DFT results

formula; symmetry; case; theory; remark; result; expt.
CdZnTe2; P-4m2, No. 115; biaxially strained by +2.4% in the (110) plane, cell otherwise fixed; PET-OMat-S (machine-learned potential); -; "energy relative to the unstrained cell 9.307 meV/atom; mean in-plane stress, positive in tension 1.794 GPa"; -
1T-HfSe2; -; uniaxially strained by -1.5% along [11-20], zero transverse strain; rev-vdW-DF2; -; lowest optical phonon at the zone centre (negative if imaginary) 98.14 cm⁻¹; -
tetragonal rutile SnO2; -; starting space group Imma; rigid-ion Morse (force field); -; volume 12.0 Å³ per atom; volume 11.92 Å³/atom (diffraction)
spinel CdCr2Se4; -; uniaxial strain ε = +2% along [111]; GGA-PBE; -; "largest spin moment on one atom 3.019 μB; energy relative to the unstrained cell 2.326 meV/atom; uniaxial stress, positive in tension 1.691 GPa"; -
YScAl2N4; Pmm2, No. 25; uniaxial strain ε = -3% along [100]; PET-OMAD-S (machine-learned potential); -; "energy relative to the unstrained cell 13.33 meV/atom; uniaxial stress, positive in tension -13.47 GPa"; -
NbNi3; Pmmn; +2.4% biaxial strain in the (010) plane; GGA-PBEsol; -; "density of states within about 0.2 eV of the Fermi level 0.654 states/eV per atom; energy relative to the unstrained cell 16.93 meV/atom; mean in-plane stress, positive in tension 9.630 GPa"; -
CdZnSSe; P3m1, No. 156; (0001)-plane biaxial strain: +1%; Stillinger-Weber (force field); -; volume 24.2 Å³ per atom; -
Ta2O5; I4/mmm; -; r²SCAN; -; formation energy -2.94 eV per atom; Ta2O5 (phase not stated): formation enthalpy -486 kcal/mol (298 K)
rock-salt SrTe; -; -; HSE06; -; calculated smallest direct gap 3.245 eV; smallest direct gap 3.6 eV (optical spectroscopy)
MgS; F-43m; -; PET-OMat-S (machine-learned potential); -; bulk modulus 55 GPa; MgS (Fm-3m): bulk modulus 78.9 GPa (powder, high-pressure equation of state)
HgZnS2; P6_3mc, No. 186; -; r²SCAN; without LO-TO splitting; highest zone-center phonon 333 cm⁻¹; -
BeY2As2Te; P-6m2, No. 187; -; GGA-PBEsol; -; volume 28.7 Å³ per atom; -
NaPb3; P4/mmm, No. 123; -; SCAN; -; density of states within about 0.4 eV of the Fermi level 0.401 states/eV per atom; -
TiNbSi4; F222, No. 22; uniaxial strain ε = +0.8% along [100]; GGA-PBEsol; -; "longest distance from Si to its first shell of neighbours 3.237 Å; mean transverse strain -0.112 %"; -
TaWRu3Co3; P4mm, No. 99; (001)-plane biaxial strain: -0.75%; PBEsol+SOC; -; density of states within about 0.2 eV of the Fermi level 0.871 states/eV per atom; -
LiCaInF6; P-31c, No. 163; -; r²SCAN; -; calculated smallest direct gap 6.336 eV; -
TaWMo2Se8; P3m1; -2% biaxial strain in the (0001) plane; PBE+D3(BJ); -; strain normal to the (0001) plane 0.775 %; -
Ge3N4; I-43d, No. 220; (111)-plane biaxial strain: -0.75%; GGA-PBEsol; -; volume 11.1 Å³ per atom; -
TaN; P63/mmc; -; r²SCAN; -; "density of states within about 0.2 eV of the Fermi level 0.143 states/eV per atom; shear modulus (Hill average) 235.1 GPa; Young's modulus (Hill average) 579.0 GPa; elastic constant C11 686.3 GPa; elastic constant C12 240.7 GPa; elastic constant C13 173.2 GPa"; TaN (ε, P-62m): Young's modulus 575.65 GPa (293 K)
MnIrCoNi5; Pmmm, No. 47; -; r²SCAN; -; calculated band gap 0.00 eV; -
gamma′-GaNi3; -; -; GGA-PBEsol; -; elastic Debye temperature 456.2 K; -
Li7NbO6; R3, No. 146; (0001)-plane biaxial strain: -2%; GGA-PBE; -; hole mass (harmonic mean over directions) 1.221 m_e; -
TiO2; P3_121, No. 152; uniaxially strained by +1.5% along [0001], zero transverse strain; LDA; doubtful: it includes the strain energy of another functional's geometry; energy relative to the unstrained cell 9.234 meV/atom; -
Ca3Ag3AsP2; P3, No. 143; -; GGA-PBEsol; -; "shear modulus (Hill average) 45.72 GPa; Young's modulus (Hill average) 114.1 GPa; highest zone-centre vibration of the computed cell 271.6 cm⁻¹; energy relative to the P-62m order with 67% unlike pairs 2.151 meV/atom; Poisson's ratio (Hill average) 0.248; longitudinal speed of sound in a polycrystal 4.997 km/s"; -